First-principles data

Crystal, Symmetry, System, experiment, Theory, Mean atomic volume [Å³/atom]
Li2CN2, I4/mmm, -0.5% biaxial strain in the (001) plane, unstrained Li2CN2 (I4/mmm): volume = 11.78 Å³/atom (diffraction), PET-OMat-S (machine-learned potential), 11.8